Relaxed structures from a DFT study of W on In's site in InP (F-43m)

They can include metastable forms and reference structures, such as a clean host or a free molecule. Learned potentials proposed many of the starting structures, and made any amorphous part.

A periodic cell (In63P64W, charge -1), relaxed in r2SCAN+rVV10:
128
Lattice="-11.7714 0 11.7714 0 11.7714 11.7714 -11.7714 11.7714 0" pbc="T T T"
In -5.88 2.938 2.94
In -8.83 5.886 2.942
In -2.938 5.88 2.939
In -5.889 8.831 2.94
P -4.413 4.413 4.415
P -7.356 7.356 4.415
P -10.297 10.297 4.412
P -13.244 13.242 4.411
In -8.831 2.938 5.891
In -5.885 5.885 5.886
In -8.831 8.832 5.882
In -2.94 8.832 5.891
In -11.771 11.771 5.875
In -14.71 14.709 5.881
P -7.357 4.413 7.358
P -10.299 7.355 7.357
P -4.414 7.355 7.358
P -13.241 10.298 7.356
P -7.355 10.3 7.356
P -16.186 13.241 7.357
P -10.299 13.24 7.355
P -13.241 16.184 7.356
In -8.833 5.879 8.834
In -11.772 8.825 8.828
In -5.881 8.832 8.833
In -14.715 11.768 8.827
In -8.826 11.771 8.827
In -17.662 14.709 8.832
In -11.769 14.712 8.827
In -14.712 17.658 8.831
P -10.299 4.408 10.299
P -13.242 7.352 10.301
P -7.356 7.356 10.3
P -16.186 10.297 10.301
P -10.299 10.298 10.3
P -4.411 10.298 10.299
P -19.131 13.242 10.298
P -13.242 13.24 10.3
P -7.354 13.239 10.3
P -16.187 16.184 10.302
P -10.299 16.182 10.3
P -13.244 19.123 10.3
W -11.769 -0.001 11.769
In -11.772 5.873 11.773
In -14.715 8.825 11.77
In -8.827 8.825 11.774
In -17.667 11.77 11.771
In -11.771 11.769 11.772
In -5.874 11.771 11.773
In -20.633 14.678 11.788
In -14.716 14.712 11.773
In -8.826 14.712 11.771
In -17.657 17.658 11.777
In -11.771 17.66 11.772
In -14.676 20.633 11.787
P -22.188 13.127 13.127
P -13.121 22.187 13.123
P -13.244 4.408 13.245
P -16.185 7.355 13.244
P -10.3 7.353 13.243
P -19.129 10.297 13.246
P -13.243 10.297 13.244
P -7.355 10.298 13.243
P -16.188 13.24 13.244
P -10.299 13.24 13.244
P -4.41 13.243 13.246
P -19.138 16.174 13.239
P -13.243 16.182 13.245
P -7.356 16.184 13.242
P -16.172 19.138 13.238
P -10.297 19.123 13.245
In -11.77 8.825 14.717
In -20.634 11.786 14.679
In -14.716 11.771 14.717
In -8.827 11.768 14.717
In -23.524 14.679 14.682
In -17.662 14.712 14.715
In -11.773 14.712 14.718
In -20.6 17.65 14.715
In -14.715 17.659 14.716
In -17.653 20.596 14.715
In -11.784 20.631 14.678
In -14.678 23.519 14.68
P -13.244 7.356 16.187
P -16.187 10.3 16.188
P -10.301 10.298 16.189
P -19.141 13.235 16.174
P -13.243 13.239 16.19
P -7.355 13.241 16.187
P -22.075 16.175 16.179
P -16.185 16.182 16.186
P -10.301 16.184 16.187
P -19.128 19.125 16.186
P -13.237 19.138 16.173
P -16.175 22.071 16.177
In -17.657 11.778 17.657
In -11.772 11.77 17.67
In -20.599 14.713 17.653
In -14.715 14.713 17.664
In -23.537 17.659 17.659
In -17.657 17.654 17.658
In -11.777 17.657 17.657
In -20.601 20.596 17.662
In -14.713 20.596 17.654
In -17.657 23.534 17.658
P -13.246 10.297 19.132
P -16.174 13.235 19.141
P -10.297 13.242 19.131
P -19.128 16.182 19.13
P -13.237 16.174 19.139
P -22.076 19.138 19.143
P -16.185 19.125 19.129
P -19.139 22.071 19.14
In -14.68 11.787 20.636
In -17.652 14.713 20.6
In -11.788 14.678 20.633
In -20.599 17.659 20.6
In -14.714 17.65 20.601
In -23.529 20.632 20.638
In -17.661 20.596 20.601
In -20.636 23.52 20.637
P -16.177 16.175 22.077
P -19.141 19.138 22.077
P -13.128 13.128 22.188
P -22.189 22.185 22.192
In -14.682 14.679 23.526
In -17.658 17.658 23.538
In -20.635 20.631 23.53

A periodic cell (In63P64W, atomic moments summing to 0.8 μB), relaxed in r2SCAN+rVV10:
128
Lattice="-11.7714 0 11.7714 0 11.7714 11.7714 -11.7714 11.7714 0" pbc="T T T"
In -2.92 2.919 0.001
In -5.885 5.885 0.004
In -5.879 2.938 2.942
In -0.003 2.921 2.924
In -8.825 5.882 2.944
In -2.942 5.882 2.942
In -11.766 8.849 2.92
In -5.891 8.829 2.94
In -14.691 11.768 2.924
In -8.853 11.77 2.92
P -4.413 4.412 4.414
P -7.357 7.355 4.415
P -10.3 10.299 4.417
P -13.241 13.239 4.417
In -5.886 -0.002 5.886
In -8.829 2.94 5.887
In -2.943 2.94 5.885
In -11.771 5.886 5.884
In -5.886 5.883 5.886
In -0.001 5.886 5.887
In -14.711 8.826 5.884
In -8.827 8.828 5.886
In -2.945 8.828 5.886
In -11.77 11.77 5.888
In -5.886 11.77 5.886
In -8.829 14.713 5.883
P -7.359 4.412 7.357
P -10.3 7.356 7.358
P -4.415 7.355 7.357
P -13.243 10.298 7.358
P -7.356 10.298 7.36
P -16.186 13.24 7.359
P -10.296 13.241 7.358
P -13.242 16.182 7.359
In -5.892 2.939 8.829
In -14.712 5.881 8.829
In -8.831 5.882 8.83
In -2.946 5.883 8.828
In -11.772 8.827 8.829
In -5.881 8.829 8.831
In -0.008 8.847 8.85
In -14.714 11.77 8.829
In -8.827 11.77 8.831
In -11.77 14.712 8.829
In -5.882 14.713 8.829
In -8.83 17.657 8.829
In -2.919 11.771 8.852
P -10.303 4.411 10.301
P -13.245 7.356 10.3
P -7.359 7.357 10.299
P -16.187 10.297 10.299
P -10.3 10.298 10.3
P -4.411 10.301 10.303
P -19.133 13.238 10.302
P -13.242 13.241 10.3
P -7.354 13.241 10.3
P -16.188 16.18 10.3
P -10.297 16.181 10.3
P -13.243 19.12 10.301
In -8.854 2.918 11.773
In -11.772 5.886 11.771
In -5.887 5.885 11.769
In -14.714 8.829 11.771
In -8.829 8.828 11.772
In -17.659 11.771 11.77
In -11.772 11.77 11.772
In -5.884 11.769 11.773
In -14.716 14.71 11.77
In -8.827 14.71 11.772
In -11.771 17.65 11.772
In -14.691 20.617 11.771
In -8.85 20.616 11.775
W -11.769 23.533 11.77
P -22.188 13.13 13.133
P -13.135 22.179 13.133
P -13.24 4.413 13.241
P -16.185 7.358 13.244
P -10.299 7.355 13.243
P -19.131 10.301 13.24
P -13.243 10.298 13.243
P -7.356 10.297 13.245
P -16.189 13.242 13.243
P -10.301 13.241 13.244
P -4.41 13.237 13.242
P -19.14 16.174 13.238
P -13.246 16.181 13.243
P -7.355 16.179 13.244
P -16.174 19.136 13.239
P -10.301 19.12 13.243
In -8.832 5.881 14.714
In -11.771 8.828 14.714
In -14.716 11.77 14.712
In -8.829 11.77 14.714
In -17.662 14.713 14.714
In -11.773 14.712 14.714
In -14.713 17.657 14.715
In -17.656 20.596 14.715
P -13.243 7.356 16.185
P -16.187 10.299 16.183
P -10.3 10.298 16.186
P -19.142 13.236 16.174
P -13.247 13.241 16.185
P -7.357 13.241 16.184
P -22.077 16.174 16.177
P -16.186 16.183 16.186
P -10.301 16.182 16.185
P -19.13 19.124 16.186
P -13.237 19.139 16.171
P -16.175 22.069 16.177
In -8.832 8.826 17.659
In -11.774 11.771 17.655
In -14.714 14.713 17.66
In -17.657 17.654 17.657
P -13.244 10.3 19.126
P -16.173 13.236 19.14
P -10.303 13.24 19.127
P -19.128 16.183 19.129
P -13.237 16.173 19.137
P -22.077 19.138 19.143
P -16.184 19.125 19.128
P -19.14 22.07 19.138
In -8.852 11.768 20.62
In -11.773 14.691 20.621
In -17.659 20.597 20.599
P -16.175 16.175 22.076
P -19.14 19.136 22.075
P -13.131 13.129 22.187
P -22.179 22.174 22.18

A periodic cell (In63P64W, charge +2, atomic moments summing to 0.8 μB), relaxed in r2SCAN+rVV10:
128
Lattice="-11.7714 0 11.7714 0 11.7714 11.7714 -11.7714 11.7714 0" pbc="T T T"
In -2.95 2.955 0.044
In -5.883 5.885 0.004
In -8.821 8.821 0.036
In -2.945 0.036 2.949
In -5.895 2.954 2.954
In -0.046 2.958 2.961
In -8.824 5.877 2.952
In -2.951 5.897 2.954
In -11.732 8.822 2.952
In -5.878 8.821 2.954
In -8.826 11.736 2.953
P -4.412 4.414 4.416
P -7.359 7.356 4.415
P -10.309 10.307 4.43
P -13.237 13.235 4.43
In -5.887 0.006 5.886
In -8.825 2.951 5.876
In -2.949 2.952 5.896
In -11.771 5.888 5.884
In -5.887 5.885 5.885
In -0.002 5.888 5.886
In -14.714 8.837 5.892
In -8.823 8.821 5.894
In -2.951 8.82 5.876
In -11.771 11.773 5.917
In -5.886 11.771 5.885
In -8.829 14.712 5.895
P -7.361 4.414 7.355
P -10.311 7.361 7.357
P -4.413 7.356 7.356
P -13.248 10.301 7.364
P -7.36 10.309 7.356
P -16.185 13.238 7.357
P -10.296 13.246 7.365
P -13.233 16.185 7.358
In -8.828 0.036 8.822
In -11.726 2.96 8.807
In -5.878 2.953 8.817
In -14.716 5.898 8.835
In -8.823 5.897 8.816
In -2.948 5.877 8.819
In -17.651 8.834 8.833
In -11.773 8.837 8.834
In -5.895 8.821 8.816
In -0.041 8.822 8.818
In -2.947 11.734 8.816
In -14.713 11.776 8.835
In -8.832 11.772 8.835
In -11.772 14.711 8.835
In -5.894 14.715 8.834
In -8.828 17.651 8.836
P -10.312 4.432 10.303
P -13.247 7.367 10.299
P -7.361 7.359 10.303
P -16.183 10.302 10.299
P -10.302 10.303 10.301
P -4.428 10.306 10.3
P -19.119 13.239 10.301
P -13.241 13.242 10.302
P -7.361 13.246 10.3
P -16.186 16.187 10.304
P -10.296 16.181 10.3
P -13.237 19.117 10.305
In -8.825 2.954 11.728
In -2.952 8.822 11.734
W -11.774 0.006 11.77
In -11.772 5.919 11.771
In -5.89 5.885 11.766
In -14.713 8.837 11.774
In -8.832 8.837 11.768
In -17.639 11.774 11.771
In -11.772 11.773 11.771
In -5.906 11.774 11.771
In -14.713 14.71 11.767
In -8.832 14.71 11.775
In -11.772 17.632 11.771
P -22.179 13.127 13.107
P -13.14 22.189 13.108
P -13.233 4.432 13.24
P -16.184 7.359 13.239
P -10.297 7.368 13.243
P -19.118 10.306 13.241
P -13.243 10.304 13.241
P -7.361 10.302 13.242
P -16.184 13.246 13.241
P -10.303 13.243 13.241
P -4.426 13.239 13.242
P -19.146 16.172 13.244
P -13.248 16.181 13.242
P -7.358 16.187 13.238
P -16.178 19.141 13.242
P -10.307 19.116 13.238
In -8.829 5.897 14.707
In -11.773 8.837 14.708
In -5.893 8.834 14.709
In -14.713 11.772 14.707
In -8.832 11.776 14.707
In -17.651 14.715 14.707
In -11.773 14.711 14.706
In -14.717 17.651 14.706
P -13.234 7.36 16.184
P -16.185 10.308 16.185
P -10.296 10.301 16.177
P -13.248 13.247 16.177
P -7.36 13.238 16.185
P -19.143 13.25 16.169
P -22.061 16.173 16.17
P -16.19 16.19 16.186
P -10.311 16.185 16.184
P -19.129 19.132 16.185
P -13.254 19.145 16.168
P -16.173 22.07 16.169
In -8.83 8.836 17.649
In -11.774 11.773 17.624
In -14.716 14.711 17.646
In -17.659 17.662 17.656
P -13.235 10.306 19.111
P -10.309 13.234 19.111
P -16.172 13.25 19.145
P -19.126 16.19 19.127
P -13.257 16.173 19.143
P -22.062 19.146 19.145
P -16.188 19.131 19.127
P -19.144 22.07 19.144
P -16.17 16.171 22.069
P -19.138 19.141 22.07
P -13.138 13.127 22.207
P -22.177 22.19 22.208

A periodic cell (In26P27W, charge +3), relaxed in HSE06:
54
Lattice="-8.8286 0 8.8286 0 8.8286 8.8286 -8.8286 8.8286 0" pbc="T T T"
In -2.988 2.994 0.08
In -5.864 5.87 0.062
In -5.881 2.953 2.949
In -2.97 0.07 2.972
In -0.074 2.987 2.981
In -8.769 5.868 2.966
In -2.953 5.883 2.955
In -5.856 8.774 2.972
P -4.411 4.404 4.417
P -7.36 7.362 4.431
P -10.282 10.279 4.436
In -8.752 2.991 5.844
In -2.984 8.769 5.847
In -5.855 0.071 5.856
In -2.944 2.951 5.882
In -11.762 5.905 5.895
In -5.875 5.881 5.874
In -0.062 5.869 5.862
In -8.819 8.823 5.918
In -5.906 11.772 5.902
P -7.368 4.435 7.371
P -10.3 7.357 7.357
P -4.433 7.363 7.364
P -13.218 10.28 7.374
P -7.357 10.3 7.358
P -10.286 13.221 7.371
In -5.847 2.986 8.751
In -8.828 5.924 8.829
In -2.967 5.868 8.764
In -11.739 8.824 8.838
In -5.918 8.826 8.822
In -8.826 11.744 8.831
W -8.822 17.61 8.836
P -16.345 10.164 10.133
P -10.202 16.303 10.193
P -10.286 4.435 10.289
P -13.224 7.362 10.297
P -7.355 7.357 10.302
P -10.299 10.301 10.301
P -4.434 10.281 10.287
P -13.242 13.245 10.308
P -7.365 13.222 10.292
In -8.836 8.827 11.739
In -5.894 5.903 11.761
In -11.757 11.771 11.752
P -10.293 7.365 13.227
P -13.245 10.333 13.242
P -7.371 10.281 13.224
P -16.177 13.246 13.244
P -10.313 13.245 13.242
P -13.241 16.182 13.243
P -13.245 13.247 16.174
P -16.287 16.305 16.288
P -10.126 10.145 16.368

A periodic cell (In26P27W, charge +2, net moment 1 μB), relaxed in HSE06:
54
Lattice="-8.8286 0 8.8286 0 8.8286 8.8286 -8.8286 8.8286 0" pbc="T T T"
In -5.868 5.871 0.043
In -2.949 2.965 0.053
In -2.953 0.046 2.958
In -5.887 2.957 2.954
In -0.052 2.975 2.968
In -8.788 5.883 2.953
In -2.956 5.887 2.95
In -5.876 8.797 2.963
P -4.411 4.407 4.416
P -7.361 7.359 4.431
P -10.284 10.286 4.432
In -5.876 0.046 5.873
In -8.776 2.979 5.856
In -2.938 2.956 5.877
In -11.768 5.904 5.896
In -5.874 5.885 5.877
In -0.042 5.881 5.872
In -8.822 8.826 5.912
In -2.954 8.795 5.864
In -5.894 11.768 5.904
P -7.367 4.434 7.362
P -10.3 7.359 7.361
P -4.424 7.363 7.359
P -13.23 10.292 7.362
P -7.353 10.296 7.363
P -10.286 13.227 7.366
In -5.881 2.963 8.777
In -8.828 5.917 8.829
In -2.96 5.872 8.784
In -11.757 8.83 8.83
In -5.898 8.83 8.828
In -8.826 11.751 8.829
W -8.824 17.621 8.832
P -16.302 10.169 10.163
P -10.236 16.29 10.188
P -10.289 4.435 10.298
P -13.232 7.364 10.299
P -7.354 7.36 10.299
P -10.3 10.297 10.297
P -4.425 10.293 10.299
P -13.251 13.238 10.303
P -7.366 13.226 10.295
In -8.833 8.828 11.746
In -5.89 5.902 11.761
In -11.765 11.768 11.751
P -10.294 7.361 13.226
P -13.242 10.327 13.244
P -7.37 10.288 13.228
P -16.167 13.244 13.247
P -10.321 13.246 13.238
P -13.243 16.185 13.244
P -13.233 13.237 16.18
P -10.178 10.16 16.334
P -16.255 16.286 16.297

A periodic cell (In26P27W, charge +1, net moment 2 μB), relaxed in HSE06 with forces of up to 0.11 eV/Å left:
54
Lattice="-8.8286 0 8.8286 0 8.8286 8.8286 -8.8286 8.8286 0" pbc="T T T"
In -2.939 2.945 0.033
In -5.88 5.887 0.028
In -2.943 0.034 2.943
In -0.029 2.947 2.939
In -5.883 2.953 2.948
In -8.803 5.887 2.947
In -5.885 8.814 2.942
In -2.949 5.89 2.95
P -4.412 4.412 4.416
P -7.358 7.362 4.424
P -10.294 10.296 4.425
In -5.885 0.034 5.885
In -8.8 2.946 5.889
In -2.944 2.953 5.882
In -11.767 5.895 5.891
In -5.88 5.889 5.877
In -0.025 5.889 5.882
In -8.827 8.832 5.898
In -2.944 8.814 5.886
In -5.894 11.773 5.895
P -7.359 4.428 7.358
P -10.298 7.357 7.358
P -4.425 7.361 7.358
P -13.229 10.296 7.361
P -7.356 10.297 7.36
P -10.294 13.232 7.362
In -5.89 2.946 8.794
In -8.829 5.901 8.828
In -2.948 5.888 8.801
In -11.758 8.832 8.829
In -5.897 8.831 8.829
In -8.828 11.762 8.829
W -8.824 17.621 8.832
P -16.294 10.202 10.188
P -10.219 16.27 10.215
P -10.298 4.428 10.3
P -13.23 7.362 10.3
P -7.358 7.357 10.3
P -10.298 10.298 10.3
P -4.425 10.296 10.298
P -13.246 13.237 10.301
P -7.36 13.231 10.297
In -5.89 5.896 11.766
In -8.83 8.832 11.761
In -11.764 11.773 11.762
P -10.298 7.362 13.236
P -13.243 10.318 13.243
P -7.361 10.297 13.233
P -16.182 13.239 13.241
P -10.303 13.238 13.245
P -13.241 16.187 13.244
P -13.238 13.238 16.185
P -10.187 10.195 16.303
P -16.265 16.27 16.27

A periodic cell (In26P27W, net moment 1 μB), relaxed in HSE06:
54
Lattice="-8.8286 0 8.8286 0 8.8286 8.8286 -8.8286 8.8286 0" pbc="T T T"
In -5.882 2.944 2.947
In -0.015 2.939 2.935
In -8.818 5.903 2.926
In -11.743 8.822 2.921
P -4.413 4.416 4.415
P -7.355 7.359 4.417
P -10.298 10.297 4.417
In -8.814 2.94 5.894
In -2.946 2.945 5.883
In -11.775 5.892 5.883
In -5.882 5.892 5.887
In -0.012 5.902 5.902
In -8.826 8.835 5.888
P -7.355 4.42 7.359
P -10.301 7.358 7.356
P -4.411 7.357 7.36
P -13.248 10.3 7.355
P -7.352 10.299 7.361
P -10.3 13.236 7.358
In -11.744 2.921 8.83
In -5.915 2.92 8.83
In -8.829 5.895 8.828
In -11.777 8.835 8.824
In -5.879 8.834 8.834
In -8.827 11.774 8.829
In -11.753 14.729 8.833
In -5.9 14.726 8.824
W -8.825 17.645 8.829
P -16.297 10.195 10.215
P -10.197 16.277 10.192
P -10.301 4.42 10.3
P -13.245 7.359 10.299
P -7.354 7.358 10.302
P -10.302 10.299 10.297
P -4.408 10.3 10.305
P -13.251 13.237 10.289
P -7.353 13.237 10.302
In -11.775 5.894 11.769
In -5.882 5.891 11.773
In -14.726 8.834 11.761
In -8.83 8.835 11.769
In -11.772 11.78 11.764
P -10.3 7.36 13.242
P -13.241 10.313 13.244
P -7.358 10.297 13.243
P -16.189 13.244 13.247
P -10.297 13.244 13.24
P -13.243 16.203 13.244
In -11.759 8.832 14.727
In -14.714 11.779 14.72
In -14.743 17.65 14.739
P -13.232 13.236 16.194
P -10.189 10.196 16.275
P -16.288 16.271 16.296

A periodic cell (In26P27W, charge -3), relaxed in HSE06:
54
Lattice="-8.8286 0 8.8286 0 8.8286 8.8286 -8.8286 8.8286 0" pbc="T T T"
P -4.402 4.412 4.408
P -7.339 7.356 4.407
P -10.3 10.3 4.389
In -5.883 5.886 5.894
In -8.818 8.846 5.859
In -11.762 11.761 5.883
P -13.257 10.292 7.338
P -10.304 13.255 7.339
P -7.343 4.383 7.354
P -4.392 7.34 7.363
P -10.289 7.359 7.35
P -7.344 10.315 7.351
W -8.879 0.182 8.77
In -8.818 5.87 8.817
In -11.785 8.842 8.822
In -5.857 8.846 8.818
In -8.819 11.817 8.826
In -14.732 11.711 8.885
In -11.675 14.788 8.894
P -10.018 16.362 10.069
P -16.271 10.126 10.209
P -10.287 4.388 10.293
P -13.244 7.36 10.303
P -7.345 7.357 10.29
P -10.293 10.309 10.295
P -4.376 10.292 10.3
P -7.329 13.249 10.318
P -13.233 13.257 10.274
In -11.752 5.888 11.749
In -17.588 11.722 11.742
In -8.86 14.784 11.711
In -11.652 17.559 11.668
In -8.821 8.841 11.779
In -14.716 8.874 11.765
In -5.87 11.75 11.767
In -11.776 11.796 11.777
In -14.678 14.721 11.783
P -10.28 7.338 13.241
P -13.228 10.317 13.245
P -16.187 13.264 13.232
P -10.297 13.274 13.226
P -13.235 16.255 13.227
P -7.335 10.286 13.258
In -11.77 8.815 14.694
In -14.693 11.804 14.695
In -8.856 11.758 14.692
In -11.79 14.733 14.682
In -17.583 14.786 14.788
In -14.805 17.546 14.81
P -10.291 10.231 16.168
P -13.252 13.285 16.182
P -16.419 16.365 16.445
In -11.772 11.765 17.601
In -14.778 14.792 17.616

A periodic cell (In26P27W, charge -2, net moment 1 μB), relaxed in HSE06 with forces of up to 0.11 eV/Å left:
54
Lattice="-8.8286 0 8.8286 0 8.8286 8.8286 -8.8286 8.8286 0" pbc="T T T"
P -4.413 4.413 4.415
P -7.356 7.346 4.412
P -10.309 10.292 4.401
In -5.889 5.888 5.896
In -8.83 8.835 5.87
In -11.776 11.759 5.884
P -13.259 10.291 7.349
P -10.309 13.237 7.348
P -7.353 4.396 7.358
P -4.403 7.347 7.364
P -10.3 7.354 7.357
P -7.354 10.299 7.356
W -8.841 0.096 8.817
In -8.829 5.873 8.827
In -11.788 8.835 8.826
In -5.87 8.836 8.829
In -8.828 11.792 8.829
In -14.733 11.733 8.865
In -11.708 14.76 8.869
P -10.093 16.32 10.115
P -16.265 10.168 10.227
P -10.299 4.397 10.304
P -13.249 7.349 10.301
P -7.357 7.354 10.3
P -10.301 10.299 10.302
P -4.394 10.289 10.309
P -7.344 13.236 10.314
P -13.239 13.252 10.288
In -8.859 14.755 11.722
In -11.694 17.579 11.698
In -11.764 5.889 11.765
In -14.724 8.841 11.766
In -8.827 8.835 11.786
In -17.624 11.736 11.758
In -11.779 11.786 11.777
In -5.879 11.756 11.775
In -14.698 14.717 11.786
P -13.239 10.308 13.246
P -16.192 13.251 13.246
P -10.301 13.255 13.238
P -13.244 16.228 13.241
P -10.293 7.345 13.251
P -7.346 10.29 13.259
In -11.762 8.835 14.72
In -14.706 11.786 14.708
In -8.855 11.751 14.718
In -11.79 14.721 14.698
In -17.618 14.757 14.774
In -14.789 17.579 14.79
P -10.24 10.204 16.239
P -13.248 13.256 16.191
P -16.376 16.32 16.388
In -11.762 11.749 17.627
In -14.769 14.758 17.626

A periodic cell (In26P27W, charge -1, net moment 2 μB), relaxed in HSE06:
54
Lattice="-8.8286 0 8.8286 0 8.8286 8.8286 -8.8286 8.8286 0" pbc="T T T"
In -5.883 8.831 2.949
In -8.82 11.754 2.935
P -4.412 4.409 4.415
P -7.354 7.349 4.417
P -10.302 10.291 4.404
In -5.888 5.882 5.895
In -8.826 8.835 5.879
In -2.945 8.828 5.883
In -11.774 11.759 5.883
P -7.359 4.4 7.363
P -4.408 7.346 7.363
P -10.303 7.358 7.356
P -13.257 10.292 7.351
P -7.351 10.302 7.358
P -10.302 13.236 7.35
W -8.834 0.103 8.821
In -8.83 5.887 8.827
In -11.784 8.836 8.828
In -5.873 8.835 8.83
In -14.732 11.74 8.847
In -2.935 11.746 8.812
In -8.826 11.785 8.831
In -11.716 14.751 8.849
P -10.12 16.298 10.136
P -10.299 4.4 10.294
P -13.248 7.349 10.299
P -7.353 7.355 10.301
P -16.245 10.181 10.262
P -10.303 10.302 10.301
P -4.398 10.288 10.311
P -7.348 13.236 10.313
P -13.242 13.251 10.286
In -8.84 14.75 11.734
In -11.702 17.596 11.712
In -11.769 5.884 11.763
In -8.829 8.835 11.776
In -11.777 11.786 11.774
In -5.881 11.756 11.777
In -14.701 14.72 11.781
P -10.299 7.349 13.242
P -13.239 10.309 13.246
P -16.191 13.253 13.246
P -10.298 13.255 13.24
P -13.243 16.222 13.242
P -7.351 10.287 13.255
In -14.706 11.785 14.713
In -8.836 11.758 14.712
In -11.785 14.722 14.703
In -17.645 14.751 14.756
In -14.78 17.596 14.778
P -10.251 10.207 16.215
P -13.242 13.254 16.195
P -16.356 16.295 16.359
In -14.762 14.748 17.641

A periodic cell (In26P27W, charge -1), relaxed in HSE06:
54
Lattice="-8.8286 0 8.8286 0 8.8286 8.8286 -8.8286 8.8286 0" pbc="T T T"
P -4.413 4.408 4.416
P -7.354 7.354 4.412
P -10.302 10.297 4.411
In -5.883 5.89 5.887
In -8.829 8.832 5.878
In -11.772 11.766 5.887
P -7.351 4.412 7.354
P -10.3 7.354 7.358
P -4.407 7.352 7.359
P -13.249 10.296 7.356
P -7.354 10.296 7.36
P -10.301 13.24 7.356
W -8.829 0.008 8.827
In -8.829 5.879 8.828
In -11.781 8.831 8.827
In -5.875 8.83 8.831
In -14.741 11.742 8.845
In -8.828 11.782 8.829
In -11.73 14.746 8.852
P -16.286 10.191 10.202
P -10.162 16.295 10.171
P -10.303 4.412 10.307
P -13.248 7.354 10.301
P -7.356 7.353 10.301
P -10.299 10.296 10.301
P -4.406 10.296 10.305
P -13.245 13.245 10.286
P -7.353 13.241 10.304
In -17.642 11.744 11.747
In -8.847 14.743 11.739
In -11.723 17.625 11.727
In -11.773 5.89 11.771
In -14.733 8.848 11.753
In -8.827 8.83 11.779
In -11.77 11.788 11.766
In -5.883 11.765 11.771
In -14.704 14.72 11.78
P -10.3 7.352 13.248
P -13.242 10.32 13.244
P -7.352 10.296 13.248
P -16.196 13.245 13.24
P -10.293 13.245 13.246
P -13.243 16.222 13.242
In -11.753 8.844 14.732
In -8.841 11.747 14.736
In -14.718 11.788 14.716
In -11.783 14.723 14.704
In -17.636 14.745 14.751
In -14.76 17.625 14.761
P -13.24 13.244 16.195
P -10.205 10.199 16.279
P -16.318 16.295 16.32
In -11.747 11.746 17.643
In -14.751 14.745 17.636

A periodic cell (In26P27W, net moment 3 μB), relaxed in HSE06:
54
Lattice="-8.8286 0 8.8286 0 8.8286 8.8286 -8.8286 8.8286 0" pbc="T T T"
In -2.918 0.006 2.92
In -5.886 2.946 2.941
In -8.825 5.917 2.932
In -2.935 5.875 2.938
In -8.823 11.748 2.931
In -5.869 8.819 2.962
P -4.412 4.409 4.415
P -7.351 7.353 4.426
P -10.296 10.295 4.42
In -5.911 0.007 5.909
In -2.941 2.948 5.889
In -5.89 5.875 5.893
In -8.824 8.83 5.892
In -2.958 8.819 5.869
P -7.364 4.396 7.364
P -10.301 7.353 7.359
P -4.421 7.354 7.355
P -13.24 10.294 7.361
P -7.356 10.308 7.358
P -10.297 13.249 7.358
W -8.835 0.054 8.823
In -14.729 5.917 8.834
In -8.83 5.886 8.828
In -2.923 5.921 8.826
In -11.768 8.831 8.834
In -5.89 8.832 8.824
In -14.732 11.745 8.833
In -8.827 11.785 8.83
In -2.933 11.752 8.822
P -10.184 16.284 10.199
P -10.292 4.395 10.294
P -13.232 7.353 10.307
P -7.355 7.352 10.299
P -16.233 10.165 10.257
P -10.3 10.308 10.301
P -4.415 10.294 10.298
P -13.245 13.245 10.287
P -7.355 13.249 10.304
In -8.832 8.831 11.763
In -11.774 11.784 11.771
In -14.713 14.714 11.772
P -10.301 7.355 13.235
P -13.24 10.313 13.245
P -7.36 10.294 13.239
P -16.193 13.244 13.244
P -10.295 13.246 13.242
P -13.243 16.199 13.244
In -8.829 5.921 14.731
In -14.71 11.783 14.715
In -8.834 11.755 14.718
In -11.773 14.715 14.713
P -10.258 10.189 16.221
P -13.24 13.247 16.195
P -16.289 16.285 16.301

A periodic cell (In26P27W, charge +3), relaxed in DD-RSH-CAM:
54
Lattice="-8.8286 0 8.8286 0 8.8286 8.8286 -8.8286 8.8286 0" pbc="T T T"
In -2.985 2.99 0.076
In -5.866 5.873 0.059
In -5.881 2.953 2.949
In -2.967 0.068 2.969
In -0.07 2.983 2.977
In -8.772 5.871 2.964
In -2.952 5.883 2.954
In -5.859 8.779 2.968
P -4.411 4.404 4.417
P -7.359 7.362 4.43
P -10.28 10.279 4.436
In -8.757 2.987 5.848
In -5.857 0.068 5.859
In -2.944 2.951 5.883
In -11.762 5.905 5.895
In -5.875 5.881 5.874
In -0.059 5.872 5.865
In -8.818 8.822 5.917
In -2.98 8.775 5.851
In -5.906 11.772 5.902
P -7.369 4.434 7.371
P -10.3 7.357 7.357
P -4.431 7.365 7.364
P -13.219 10.279 7.375
P -7.357 10.3 7.358
P -10.285 13.222 7.371
In -5.85 2.982 8.755
In -8.828 5.923 8.829
In -2.964 5.87 8.767
In -11.739 8.823 8.839
In -5.918 8.826 8.821
In -8.826 11.744 8.831
W -8.822 17.609 8.836
P -16.35 10.16 10.128
P -10.198 16.307 10.189
P -10.286 4.434 10.288
P -13.226 7.363 10.297
P -7.355 7.357 10.302
P -10.299 10.301 10.301
P -4.434 10.28 10.286
P -13.242 13.245 10.307
P -7.366 13.223 10.291
In -8.836 8.826 11.74
In -5.894 5.903 11.762
In -11.757 11.771 11.752
P -10.294 7.366 13.229
P -13.246 10.334 13.242
P -7.372 10.281 13.224
P -16.177 13.246 13.243
P -10.312 13.245 13.242
P -13.241 16.183 13.243
P -13.245 13.247 16.174
P -16.291 16.309 16.292
P -10.122 10.141 16.373
